Calculated properties

molybdenum platinum telluride MoPtTe₄ (P-6m2, hexagonal), Sc-on-Mo substitution (Sc_Mo), site fraction 1/4 | rVV10 | density of states within about 0.4 eV of the Fermi level: 0.605 states/eV per atom
Pt₂CuAl intermetallic (P4/mmm, tetragonal) | BLYP | density of states within about 0.4 eV of the Fermi level: 0.208 states/eV per atom
TaWS₃Te (P3m1, trigonal), neutral S vacancy (V_S) (site 2 of 3), 24 atoms/cell | DFT (LDA) (remark: doubtful) | density of states within about 0.4 eV of the Fermi level: 0.410 states/eV per atom
Ag (Fm-3m), Pt substituting for Ag, 1 in 27 | DFT-PBEsol (remark: doubtful) | density of states within about 0.4 eV of the Fermi level: 0.238 states/eV per atom
Ti2TaNbRu4 (R-3m), neutral Nb-on-Ru antisite (next to 1 Nb, 3 Ta and 4 Ti), 32-atom cell | DFT-PBEsol | density of states within about 0.4 eV of the Fermi level: 0.769 states/eV per atom
tantalum lead sulfide TaPbS₂ (P6₃/mmc, hexagonal), neutral Pb antisite on the S site (Pb_S), 32 atoms/cell | DFT-PBEsol | density of states within about 0.4 eV of the Fermi level: 0.382 states/eV per atom
TaNbSe₂Te₂ (P-6m2, hexagonal), vanadium-on-Nb substitution, site fraction 1/4 | PBE+D3(BJ) | density of states within about 0.4 eV of the Fermi level: 0.705 states/eV per atom | spin polarisation near the Fermi level: -9.83 % | net spin moment of the cell: 2.784 μB | largest spin moment on one atom: 1.268 μB
CuZn intermetallic (R-3m, rhombohedral) | DFT-PBE | density of states within about 0.4 eV of the Fermi level: 0.269 states/eV per atom
hafnium titanium nitride HfTi₂N₃ (I4/mmm, tetragonal), neutral Hf vacancy (V_Hf), 30 atoms/cell | RPBE | density of states within about 0.4 eV of the Fermi level: 0.342 states/eV per atom
Ni₂AuSn intermetallic (P4/mmm, tetragonal), In-on-Sn substitution (In_Sn), site fraction 1/8 | DFT-PBE | density of states within about 0.4 eV of the Fermi level: 0.583 states/eV per atom
Sn₂CGe (R3m, rhombohedral), neutral Sn vacancy (V_Sn) (3-fold site), 28 atoms/cell | DFT-PBEsol | density of states within about 0.4 eV of the Fermi level: 0.285 states/eV per atom
BaCaMg8Y2 (P3m1) | revPBE | density of states within about 0.4 eV of the Fermi level: 0.875 states/eV per atom
Nb₆AlIn intermetallic (Pm-3, cubic), Ta-on-Nb substitution (Ta_Nb), 8.33% Ta-doped | DFT-PBE | density of states within about 0.4 eV of the Fermi level: 1.263 states/eV per atom
rhodium arsenide Rh₂As (Fm-3m, cubic) | WC | density of states within about 0.4 eV of the Fermi level: 0.405 states/eV per atom
MoAl₅ intermetallic (P-1, triclinic), Ge-on-Al substitution (Ge_Al) (next to 9 Al and 3 Mo), site fraction 1/30 | DFT (LDA) | density of states within about 0.4 eV of the Fermi level: 0.280 states/eV per atom
hexagonal ZrRuP | DFT (LDA) | density of states within about 0.4 eV of the Fermi level: 0.531 states/eV per atom
TiNb3Al2C2 (P3m1), P substituting for C (next to 6 Nb), 1 in 8 | DFT (LDA) | density of states within about 0.4 eV of the Fermi level: 0.402 states/eV per atom
tantalum tungsten molybdenum nitride TaW₂Mo₂N₅ (P3m1, trigonal) | r²SCAN+SOC | density of states within about 0.4 eV of the Fermi level: 0.471 states/eV per atom
Ti (Fm-3m, cubic) | DFT-r2SCAN | density of states within about 0.4 eV of the Fermi level: 1.551 states/eV per atom | Drude plasma energy (mean over directions): 5.656 eV | resistivity times mean free path, ρλ (mean over directions): 5.915 10⁻¹⁶ Ω m²; vs lab value: Ti (P63/mmc): plasma energy = 2.52 eV (Drude fit by eye to infrared optical constants)
cobalt ruthenium silicide Co₃RuSi₄ (R3, rhombohedral) | DFT-PBEsol (remark: doubtful) | density of states within about 0.4 eV of the Fermi level: 0.514 states/eV per atom | spin polarisation near the Fermi level: -23.18 %
strontium palladium germanide SrPd₂Ge₂ (I4/mmm, tetragonal), neutral H at an interstitial site (Hᵢ), 25 atoms/cell | DFT-PBEsol | density of states within about 0.4 eV of the Fermi level: 0.513 states/eV per atom
FePdPb4 (I422), Cu substituting for Fe, 12.5% Cu | DFT-r2SCAN | density of states within about 0.4 eV of the Fermi level: 0.530 states/eV per atom | spin polarisation near the Fermi level: -25.48 % | net spin moment of the cell: 19.92 μB | largest spin moment on one atom: 3.059 μB
Ir₃Te₄Se₄ (P-1, triclinic) | rev-vdW-DF2 | density of states within about 0.4 eV of the Fermi level: 0.339 states/eV per atom
zirconium niobium nitride Zr₃NbN₄ (Cmmm, orthorhombic), C-on-N substitution (C_N) (next to 1 Nb and 5 Zr), site fraction 1/16 | PW91 | density of states within about 0.4 eV of the Fermi level: 0.346 states/eV per atom